Computed values

We ran r²SCAN on FrBaRhH6 [F-43m] and found that its mean atomic volume is 17 Å3/atom.

When Li4SrP2 [R-3m] is calculated with r²SCAN, the mean atomic volume is 18 Å3/atom.

We ran r²SCAN+rVV10 on NaNbO2F2 [Pc] (no spin) and found that its mean atomic volume is 13 Å3/atom.

We ran r²SCAN on Li4Zn(CN2)C [P-6m2] and found that its mean atomic volume is 11 Å3/atom.

We ran HSE on tin(II) sulfate [Pnma] and found that its mean atomic volume is 17 Å3/atom.

We ran GGA-PBEsol on Y3Mg4Ru2 [I4/mmm] and found that its mean atomic volume is 22 Å3/atom.

We ran r²SCAN+rVV10 on Ra2H [P3m1] and found that its mean atomic volume is 45 Å3/atom.

We ran r²SCAN on Li2Si4O9 [R3] and found that its mean atomic volume is 14 Å3/atom.

When Bi2O2(BO3) [Cmc2_1] is calculated with r²SCAN, the mean atomic volume is 13 Å3/atom.

When TlPbTe2F2 [P4mm] is calculated with r²SCAN+rVV10, the mean atomic volume is 27 Å3/atom.

When NaAu(SH)2 [C2] is calculated with r²SCAN, the mean atomic volume is 19 Å3/atom.

We ran r²SCAN on double perovskite Sr2LuBiO6 and found that its mean atomic volume is 15 Å3/atom.

We ran optB86b-vdW on AgBrF [P4/mmm] and found that its mean atomic volume is 21 Å3/atom.

We ran rev-vdW-DF2 on IBr2Cl [Pmma] and found that its mean atomic volume is 33 Å3/atom.

We ran r²SCAN+D4 on SiPCl [P3m1] and found that its mean atomic volume is 23 Å3/atom.

We ran r²SCAN+rVV10 on 2H-tantalum disulphide and found that its mean atomic volume is 20 Å3/atom. Experimentally, it has a volume of 19.18 Å³/atom (diffraction).

We ran r²SCAN+rVV10 on AgTaS3 [Cmcm] and found that its mean atomic volume is 18 Å3/atom. As measured, AgTaS3 (Cmcm) has a volume of 18.39 Å³/atom (diffraction).

We ran r²SCAN+rVV10 on Na2HgI4 [I-42m] and found that its mean atomic volume is 40 Å3/atom.

We ran r²SCAN+rVV10 on pyrargyrite silver orthothioantimonite [R3c] and found that its mean atomic volume is 22 Å3/atom. As measured, it has a volume of 21.91 Å³/atom (diffraction).

We ran GGA-PBEsol on LuPd2Ge2 [I4/mmm] and found that its mean atomic volume is 17 Å3/atom.

We ran r²SCAN+D4 on AgCuI2 [F-43m] and found that its mean atomic volume is 31 Å3/atom.

We ran r²SCAN+rVV10 on SrTa2Cl12 [Pa-3] and found that its mean atomic volume is 27 Å3/atom.

We ran r²SCAN on sodium tetrafluoroaurate(III) [I4_1/a] and found that its mean atomic volume is 14 Å3/atom. Experiment gives NaAuF4 (I4/mcm) a volume of 13.90 Å³/atom (diffraction).

We ran r²SCAN on LiPdAl2 [Fm-3m] and found that its mean atomic volume is 14 Å3/atom. In the lab, it shows a volume of 13.81 Å³/atom (diffraction).